DFT results

MnRhPtAl (space group F-43m), (110) surface, 4.3 Å film / HLE17 / magnetic moment: 1.2 μB per atom
SnSeO<sub>5</sub> (space group C2/c, No. 15) / PBEsol / formation energy: -1.0 eV per atom
GaAl<sub>4</sub>BN<sub>6</sub> (space group P3, No. 143), neutral gallium vacancy defect, 72 atoms/cell / HISS / calculated widest gap near the Fermi level: 2.613 eV / calculated gap between filled and empty levels: 2.001 eV / net spin moment of the cell: 3 μB / largest spin moment on one atom: 0.553 μB
Pt10SeS7 (space group P1) / PET-MAD-S 1.6 (machine-learned potential) / formation energy: -0.4 eV per atom
Pt4Au5 (space group I4/mmm), (110) surface, 18.1 Å film / r2SCAN / work function: 5.7 eV
In2Ga2STe3 (space group R3m), (11-20) surface, 10.4 Å film / HISS (remark: doubtful: it includes the strain energy of another functional's geometry) / surface energy: 0.1 J/m²
intermetallic Co<sub>2</sub>Ni<sub>5</sub>Ir (space group I4/mmm, No. 139) / PBEsol / calculated band gap: 0.0 eV
calcium rhodium nitride (CaRhN) (space group P4/mmm, No. 123), (110)-oriented surface, slab thickness = 10.1 Å / r2SCAN / surface energy: 0.8 J/m²
KYGeS4 (space group P21, No. 4) / HSE06 / calculated widest gap near the Fermi level: 3.515 eV / calculated gap between filled and empty levels: 3.515 eV; vs experiment: band gap = 3.15 eV
intermetallic Co<sub>4</sub>Ni<sub>5</sub> (space group I4/mmm, No. 139), (100)-oriented surface, slab thickness = 3.7 Å / PBEsol / magnetic moment: 1.2 μB per atom
LaRhAgGa2 (space group P4/nmm), (100) surface, 8.6 Å film / HSE06 (remark: doubtful: it includes the strain energy of another functional's geometry) / surface energy: 1.1 J/m²
yttrium gallium nitride (YGaN<sub>2</sub>) (space group P3m1, No. 156) / HSEsol (remark: doubtful) / hole mass (harmonic mean over directions): 1.498 m_e
intermetallic W<sub>3</sub>Au (space group Fm-3m, No. 225) / MACE-MPA-0 (machine-learned potential) / volume: 17 Å³ per atom
manganese molybdenum phosphide (MnMoP<sub>2</sub>) (space group P6<sub>3</sub>/mmc, No. 194), neutral molybdenum vacancy defect, 32 atoms/cell / PBEsol / density of states within about 0.4 eV of the Fermi level: 0.595 states/eV per atom / spin polarisation near the Fermi level: -12.54 % / net spin moment of the cell: 10.8 μB / largest spin moment on one atom: 1.571 μB
Ca<sub>4</sub>La<sub>4</sub>Ag<sub>16</sub>Si<sub>15</sub>Ge (space group I4mm, No. 107) / HISS / density of states within about 0.4 eV of the Fermi level: 0.218 states/eV per atom
magnesium cadmium zinc sulfide (MgCd<sub>2</sub>Zn<sub>4</sub>S<sub>7</sub>) (space group Cm, No. 8), neutral zinc on the cadmium site (site 2 of 2), 28-atom supercell, elemental reference states / PBEsol / formation energy: -0.3 eV
MgZnSi<sub>2</sub>O<sub>6</sub> (space group C2/c, No. 15), (001)-oriented surface, slab thickness = 7.4 Å / N12 / ionization energy: 6.1 eV
NaGeSb (space group P6<sub>3</sub>mc, No. 186), (10-10)-oriented surface, slab thickness = 10.4 Å / LDA / work function: 3.7 eV
nickel germanide (Ni<sub>3</sub>Ge<sub>4</sub>) (space group C2/m, No. 12) / MS-PBEl / density of states within about 0.4 eV of the Fermi level: 0.367 states/eV per atom
intermetallic Y<sub>6</sub>Ga<sub>2</sub>Al (space group P-62m, No. 189), (10-10)-oriented surface, slab thickness = 13.5 Å / HSE12s (remark: doubtful: it includes the strain energy of another functional's geometry) / surface energy: 1.0 J/m²
MnGe<sub>4</sub>Se<sub>5</sub> (space group I4, No. 79), (100)-oriented surface, slab thickness = 8.7 Å / LDA / calculated band gap: 0.2 eV
TiPo (space group P63/mmc) / PBEsol / lattice constant a: 3.723 Å / lattice constant c: 7.513 Å; vs experiment: a = 3.992, c = 6.569 Å
(101) NdCo2As2 surface (space group No. 139), 3.7 Å film / PBEsol / surface energy: 1.3 J/m²
Ti2WNi (space group P4/mmm), (110) surface, 10.9 Å film / HSE06 (remark: doubtful: it includes the strain energy of another functional's geometry) / surface energy: 2.5 J/m²
KGaSe2 (space group C2/c) / AM05 / electron effective mass: 0.26 electron masses
intermetallic Ir<sub>4</sub>Rh<sub>4</sub>Ni, slab model of the (110) surface, ~11 Å thick, indexed on the ordered crystal's axes, outermost Ir replaced by Pd / PBEsol / mean distance to the nearest neighbour: 2.610 Å / height between the outermost atoms: 9.358 Å / distance from a replaced site to the nearest atom of the rest of the film: 2.639 Å
Nb2W2Se7Te (space group P1) / HSE03 / density of states within about 0.4 eV of the Fermi level: 0.378 states/eV per atom
hafnium platinum sulfide (HfPt<sub>3</sub>S<sub>8</sub>) (space group C2/m, No. 12), atomically thin sheet, layer count 1 / HSE06+D3 / electron effective mass: 0.33 electron masses
Ba<sub>2</sub>CuO<sub>2</sub>F (space group R-3m, No. 166), neutral barium vacancy defect, 42 atoms/cell / r2SCAN+D3(BJ)-ATM / net spin moment of the cell: 2 μB / largest spin moment on one atom: 0.263 μB
sodium lutetium selenide (NaLuSe<sub>2</sub>) (space group R-3m, No. 166), (11-20)-oriented surface, slab thickness = 8.0 Å / TASK / calculated band gap: 3.5 eV
kurgantaite SrCaH<sub>2</sub>B<sub>5</sub>O<sub>10</sub>Cl, silicon incorporated on the boron sublattice (site 5 of 5), 1 out of 10 / vdW-DF-cx / calculated widest gap near the Fermi level: 3.270 eV / calculated gap between filled and empty levels: 0.832 eV
SrFeO<sub>6</sub>I (space group P312, No. 149), neutral oxygen vacancy defect, 27 atoms/cell / mTASK (remark: not the ground state) / calculated widest gap near the Fermi level: 2.214 eV / calculated gap between filled and empty levels: 2.214 eV